Calculated properties

With DFT (PBE), we obtain for orthorhombic Ir2MoWO8 in Pmmm a D_calc of 9.727 g/cm^3, an average nearest-neighbour interatomic distance of 1.986 Å, an a of 3.039 Å, a length of lattice vector b of 6.598 Å, a lattice parameter c of 6.745 Å and a Mo-site bond length averaged over the 6 nearest neighbours of 2.005 Å.
With rigid-ion Morse (force field), we obtain for alpha-Cr2O3 (at 10 GPa) a V/N of 9.4 Å³/atom. Experimentally, Cr2O3 (R-3c) at ambient pressure has a volume of 9.65 Å³/atom (diffraction).
Calculations on monoclinic NiPdRu2Si4 in Pm with DFT (PBE) yield a Ru-site bond length averaged over the 10 nearest neighbours of 2.632 Å.
With GFN1-xTB (tight binding), we obtain for monoclinic Ti3CN2 in P21/m (-3% biaxial strain in the (001) plane) an E_strain of 23.88 meV atom⁻¹ and an average in-plane stress (tensile positive) of -14.53 GPa.
Calculations on GaAs with PET-OMat-S (machine-learned potential) yield an isotropic shear modulus μ (Hill approximation) of 38.34 GPa, an E_VRH of 94.53 GPa, an elastic stiffness c11 of 95.18 GPa, an elastic stiffness c12 of 40.85 GPa, an elastic stiffness c44 of 48.30 GPa and an isotropic Poisson ratio (VRH) of 0.233. Experiment gives it a shear modulus of 46.6 GPa, a Young's modulus of 116 GPa, a C11 of 118.1 GPa, a C12 of 53.8 GPa (cubic, single crystal), a C44 of 59.4 GPa (at room temperature, on a single crystal) and a Poisson's ratio of 0.23.
Calculations on cubic FeVSb with DFT (PBE) yield a V/N of 16.2 Å³/atom.
Calculations on TaNbAsP in Imm2 (-1.5% biaxial strain in the (001) plane) with DFT (PBE) (remark: doubtful: the average over energy may be far from the value at the Fermi level itself, and can even change the other way) yield a near-Fermi-level density of states (DOS, window half-width ≈ 0.2 eV) of 0.166 states/eV per atom.
With PBE+D3+U, we obtain for orthorhombic ZnGeN2 (+4.5% biaxial strain in the (001) plane) an E_strain of 47.53 meV atom⁻¹ and an average in-plane stress (tensile positive) of 14.33 GPa.
Calculations on tetragonal Y2Sc3N5 in I4/mmm with PET-OMat-S+D3(BJ) (machine-learned potential) yield a V/N of 12.6 Å³/atom.
With HSE06 hybrid DFT, we obtain for a 2D sheet of PdBr2 (on the lattice of NiBr2) a calculated band-gap energy of 0.00 eV.
With DFT-LDA, we obtain for HfZrO4 in Cmmm a calculated band-gap energy of 3.67 eV.
Calculations on NiVS4 in P-6m2 with r2SCAN meta-GGA yield a near-Fermi-level density of states (DOS, window half-width ≈ 0.2 eV) of 0.497 states/eV per atom, a spin polarization around the Fermi energy of -51.07 % and a highest spin magnetic moment among all atomic sites of 0.775 Bohr magnetons.
Calculations on tetragonal NbTaLi2O6 in P4/m (at 3 GPa) with DFT (PBE) yield a harmonic mean of the directional hole effective masses of 1.798 mₑ.
With DFT-LDA, we obtain for trigonal InScYN3 in P3m1 (+3.6% shear strain between [11-20] and [0001]) (remark: doubtful) an electron band mass of 0.48 mₑ.
Calculations on antifluorite Na2Te with DFT (PBEsol) yield a V/N of 31.8 Å³/atom. Experiment gives it a volume of 32.42 Å³/atom (diffraction).
Calculations on hexagonal ScRbO2 in P63/mmc (-1.5% biaxial strain in the (0001) plane) with DFT (PBE) yield a strain perpendicular to the (0001) plane of 0.513 %.
Calculations on hexagonal Cu3Pt2 in P63/mmc with rVV10 yield a near-Fermi-level density of states (DOS, window half-width ≈ 0.2 eV) of 1.011 states/eV per atom.
Calculations on rhombohedral TiBaO3 (-1% biaxial strain in the (0001) plane) with revPBE yield a V/N of 13.6 Å³/atom. In experiments on unstrained TiBaO3 (R3m), the volume is 12.83 Å³/atom (diffraction).
With WC, we obtain for tetragonal SnTiSr2O6 in I4/m an electron band mass of 0.63 mₑ.
With DFT (PBEsol), we obtain for SnSiO4 in Cmmm (+4.5% shear strain between [001] and [010]) (remark: without LO-TO splitting) a top zone-centre optical mode of 827 cm^-1.
With HSE06+D3(BJ)-ATM, we obtain for rhombohedral Zn3Mg2Se5 in R3m a calculated Eg (direct) of 2.714 eV.
With PET-OMat-S (machine-learned potential), we obtain for rhombohedral MoHfCN in R3m a lowest ω_opt(Γ) (< 0 if imaginary) of 125.6 cm^-1.
Calculations on orthorhombic Sn2CuNi in Pmma with DFT (PBE) yield a formation enthalpy of -0.08 eV/atom.
Calculations on monoclinic TiZrHf2N4 in Cm (+3% biaxial strain in the (001) plane) with DFT-LDA yield a maximum distance from Hf to its first-shell neighbors of 2.275 Å and a strain perpendicular to the (001) plane of -1.896 %.
With SevenNet-l3i5+D3(BJ) (machine-learned potential), we obtain for monoclinic NbNO in C2/m a ΔE relative to P21/c of 97.85 meV atom⁻¹.
With r2SCAN meta-GGA, we obtain for monoclinic Al2ScYN4 in P2/m a calculated band-gap energy of 1.07 eV.
With DFT (PBE), we obtain for tetragonal BiCa2 in I4/mmm a B0 of 31 GPa.
Calculations on NaCl (+3% uniaxial strain along [111], other dimensions held) with PET-OMat-S (machine-learned potential) yield an E_strain of 2.476 meV atom⁻¹ and a uniaxial normal stress (compression negative) of 1.112 GPa.
With DFT-LDA, we obtain for tetragonal PtMnSb in P4/nmm (remark: doubtful) a near-Fermi-level density of states (DOS, window half-width ≈ 0.4 eV) of 0.502 states/eV per atom.
Calculations on orthorhombic TiZrSr2O6 in Amm2 with TASK yield a calculated band-gap energy of 3.27 eV.
Calculations on PtCoOSe in R3m (+2.25% uniaxial strain along [1-100], other dimensions held) with r2SCAN meta-GGA (remark: doubtful) yield a near-Fermi-level density of states (DOS, window half-width ≈ 0.2 eV) of 0.292 states/eV per atom.
Calculations on monoclinic Mo2S3Se in Cm with DFT-LDA yield a V/N of 17.6 Å³/atom.